First-principles data

## alpha-tin monosulfide (space group Pnma, #62)
revPBE results
longitudinal sound velocity: 2.47 km/s
shear sound velocity: 1.55 km/s
TD: 161 K
experiment: longitudinal speed of sound = 3715 m/s (ultrasonic pulse echo), transverse speed of sound = 1701 m/s (ultrasonic pulse echo), Debye temperature = 190 K (effective lattice temperature seen by Sn, high-temperature region, 119Sn Mössbauer recoil-free fraction)

## β-gallium(II) sulfide
r²SCAN0 results
calculated smallest direct band-gap energy Eg,dir: 3.88 eV
experiment: smallest direct gap = 3.05 eV (hexagonal)

## LiBaB₉O₁₅ (space group R3̄c, #167)
rev-vdW-DF2 results
calculated bandgap energy: 5.45 eV

## Tl₆SI₄ (space group P4/mnc, #128)
revPBE results
remark: it relaxed far from the starting structure
E_form: -0.63 eV/atom
experiment: formation enthalpy = -595.1 kJ/mol (298 K, EMF)

## lime (calcium oxide)
hybrid DFT (HSE06) results
ε_inf: 3.34
experiment: electronic permittivity = 3.28 (NaCl type)

## Ag₂PdO₂ (space group Immm, #71)
PBE+D3 results
atomic volume: 13.6 Å³ per atom
experiment: volume = 13.56 Å³/atom (diffraction)

## tetragonal molybdenum disilicide
r²SCAN0 results
elastic modulus C33: 589 GPa
elastic modulus C44: 238 GPa
elastic modulus C66: 222 GPa
experiment: C33 = 514.5 GPa, C44 = 204.2 GPa, C66 = 200 GPa (C11b, single crystal, 0 K values)

## FeSO4 (space group Pnma)
PBE+D3 results
remark: D3 may have made this false
calculated smallest direct band-gap energy Eg,dir: 0.30 eV

## BiMg2VO6 (space group Pnma)
DFT-LDA results
atomic volume: 12.6 Å³ per atom

## downeyite (selenium dioxide)
r²SCAN+D4 results
E_form: -0.74 eV/atom
experiment: formation enthalpy = -225 kJ/mol (298 K, Kubaschewski thermochemical tables)

## chalcopyrite copper gallium sulfide
DFT (r2SCAN) results
atomic volume: 18.6 Å³ per atom
experiment: volume = 18.72 Å³/atom (diffraction)

## α-scandium
optB86b-vdW results
magnetic moment per atom: 0.00 Bohr magnetons per atom

## CuSO4 (space group Pnma)
hybrid DFT (HSE06) results
lattice parameter along the a axis: 8.388 Å
b lattice parameter: 6.760 Å
lattice parameter c: 4.919 Å
experiment: a = 8.396, b = 6.676, c = 4.827 Å (single crystal, 100 K, single-crystal X-ray diffraction, on the paper's own axes)

## Co₂TiGa (space group Fm3̄m, #225)
BLYP results
E_form: -0.44 eV/atom
experiment: formation enthalpy = -217 kJ/mol (give or take 0.027, at 298 K, by direct synthesis calorimetry)

## Cs₂AgBiBr₆ (cesium silver bismuth bromide) (space group Fm3̄m, #225)
DFT (r2SCAN) results
lattice parameter along the a axis: 11.344 Å
experiment: a = 11.27 Å (cubic double perovskite, single crystal, single-crystal X-ray diffraction)

## beryllonite (sodium beryllium phosphate)
revPBE results
atomic volume: 11.6 Å³ per atom
experiment: volume = 10.65 Å³/atom (diffraction)

## LiOH (lithium hydroxide) (space group P4/nmm, #129)
PET-MAD (a learned potential that was trained on r²SCAN), at its own relaxed structure and not DFT's results
atomic volume: 8.6 Å³ per atom
experiment: volume = 9.08 Å³/atom (diffraction)

## rock-salt sodium bromide (space group Fm3̄m, #225)
DFT (PBE) results
E_form: -1.58 eV/atom
experiment: formation enthalpy = -361 kJ/mol (compiled standard enthalpy)

## Ba₃NiTa₂O₉ (barium nickel tantalate) (space group P3̄m1, #164)
r²SCAN+rVV10 results
m_spin(Ni): 1.69 μB

## HgF (mercurous fluoride) (space group I4/mmm, #139)
PBE+D3 results
lattice parameter along the a axis: 3.751 Å
lattice parameter c: 10.942 Å
experiment: a = 3.66, c = 10.9 Å (calomel type (D3_1))

## Gd₃Ga₅O₁₂ (gadolinium gallium garnet) (space group Ia3̄d, #230)
r²SCANh results
atomic volume: 11.8 Å³ per atom
experiment: volume = 11.87 Å³/atom (diffraction)

## rock-salt europium sulfide
DFT (r2SCAN) results
lattice parameter along the a axis: 5.850 Å
experiment: a = 5.968 Å

## CsCl-type ZrRu
BEEF-vdW results
lattice parameter along the a axis: 3.278 Å
experiment: a = 3.25 Å (diffraction)

## BaSnS2 (space group P21/c)
r²SCAN0 results
lattice parameter along the a axis: 6.125 Å
b lattice parameter: 12.291 Å
lattice parameter c: 6.291 Å
β angle: 96.57 degrees
experiment: a = 6.092, b = 12.162, c = 6.246 Å (monoclinic, P21/c setting, powder XRD, on the paper's own axes)